First-principles data

beta-PbO2 (space group P42/mnm) by DFT-PBEsol => ΔHf -0.9 eV/atom [measured: formation enthalpy -277.4 kJ/mol (plattnerite, 298.15 K)]
hexagonal perovskite Ba₅Nb₄O₁₅ by DFT-r2SCAN => atomisation energy per atom 6.46 eV/atom
IrSn₂ (space group No. 225) by BLYP => ΔHf -0.2 eV/atom
Eu (europium) (space group No. 229) by rev-vdW-DF2 => C33 20.5 GPa, C44 19.4 GPa, C66 19.4 GPa
calcite-type magnesium carbonate by DFT (LDA) => ΔHf -2.4 eV/atom [measured: formation enthalpy -1112 kJ/mol, or -2.305 eV/atom (298 K)]
Tm2CdS4 (space group Fd-3m) by rev-vdW-DF2 => lattice parameter a 11.100 Å [measured: a = 11.085 Å (spinel)]
wakefieldite (cerium(III) vanadate) by BLYP => C33 249 GPa, C44 37.6 GPa, C66 11.9 GPa
stannite copper cobalt tin sulphide by r2SCANh => theoretical energy band gap 1.5 eV
dolomite calcium magnesium dicarbonate by revPBE+D3 => lattice parameter a 4.847 Å, length of lattice vector c 15.993 Å [measured: a = 4.808, c = 16.01 Å (dolomite)]
C14 TiCr2 (space group P63/mmc) by vdW-DF-cx => magnetic moment 0.0 μ_B/atom
C15 ScAl2 (space group Fd-3m) by DFT-r2SCAN => lattice parameter a 7.556 Å [measured: a = 7.579 Å (MgCu2 type)]
beta-sodium disulphide by vdW-DF2 => ΔHf -1.0 eV/atom [measured: formation enthalpy -398 kJ/mol (powder, 298.15 K, experimental value quoted from the National Bureau of Standards tables)]
Ag8SnSe6 (space group Pmn21) by B3LYP (remark: it relaxed far from the starting structure) => theoretical direct band gap 1.17 eV [measured: band gap 0.82 eV]
Fe₂MnGa (space group No. 225) by optB86b-vdW => Fe spin moment 0.01 μ_B, Mn spin moment 2.27 μ_B
AlOCl (aluminum chloride oxide) (space group No. 59) by vdW-DF-cx => ΔHf -2.5 eV/atom [measured: formation enthalpy -794.8 kJ/mol (powder, 298 K, solution calorimetry)]
LiZnPO4 (space group Cc) by DFT (LDA) => ΔHf -2.4 eV/atom
defect chalcopyrite cadmium gallium sulfide (space group No. 82) by BLYP => lattice parameter a 5.766 Å, length of lattice vector c 10.602 Å [measured: a = 5.553, c = 10.172 Å]
rock-salt RbBr (space group Fm-3m) by optB86b-vdW => ΔHf -1.8 eV/atom [measured: formation enthalpy -394.6 kJ/mol (cubic, 298 K)]
rock-salt strontium monoxide by RPBE => static relative permittivity 24 [measured: static permittivity 13.2 (NaCl type)]
GaF₃ (gallium(III) fluoride) (space group No. 167), using the r²SCAN-relaxed structure by G0W0 and the Bethe-Salpeter equation, for the lowest exciton, which may be dark or indirect => theoretical optical (excitonic) gap 9.04 eV [measured: band gap 9.8 eV]
Hf3Si2 (space group P4/mbm) by DFT (LDA) => mean atomic volume 17 A^3/atom
YNi₂B₂C (yttrium nickel borocarbide) (space group No. 139) by B3LYP => lattice parameter a 3.583 Å, length of lattice vector c 10.259 Å [measured: a = 3.529, c = 10.538 Å (300 K)]
tetragonal caesium superoxide by B3LYP => ΔHf -0.9 eV/atom [measured: formation enthalpy -68.3 kcal/mol (298 K)]
Na2IrO3 (space group C2/m) by BEEF-vdW => lattice parameter a 5.550 Å, b lattice parameter 9.596 Å, length of lattice vector c 5.656 Å, unit cell parameter beta 109.52 ° [measured: a = 5.427, b = 9.395, c = 5.614 Å (monoclinic honeycomb, single crystal, x-ray diffraction, on the paper's own axes)]
CeSi (cerium monosilicide) (space group No. 62) by DFT-r2SCAN => lattice parameter a 8.281 Å, b lattice parameter 3.962 Å, length of lattice vector c 5.962 Å [measured: a = 8.3, b = 3.955, c = 5.952 Å (diffraction, on the paper's own axes)]
Al2W3O12 (space group Pbcn) by DFT-PBEsol => highest Γ-point phonon frequency including LO-TO splitting 1040 cm⁻¹
CsCl-type TiCo by r2SCAN, Reuss's bound at 300 K => incompressibility 156 GPa [measured: bulk modulus 154 GPa]
CdSb (space group Pbca) by LAK => C33 62.8 GPa, C44 17.3 GPa, C66 20.7 GPa
IrSb3 (space group Im-3) by DFT-PBE => lattice parameter a 9.396 Å [measured: a = 9.25 Å (skutterudite)]
2H-tungsten(IV) selenide by LAK => mean atomic volume 22 A^3/atom [measured: volume 20.15 Å³/atom (diffraction)]
green phase Er-211 by r2SCAN+U => mean atomic volume 13 A^3/atom [measured: volume 13.53 Å³/atom (diffraction)]
CrP₄ (chromium tetraphosphide) (space group No. 15) by rev-vdW-DF2 => Cr spin moment 0.00 μ_B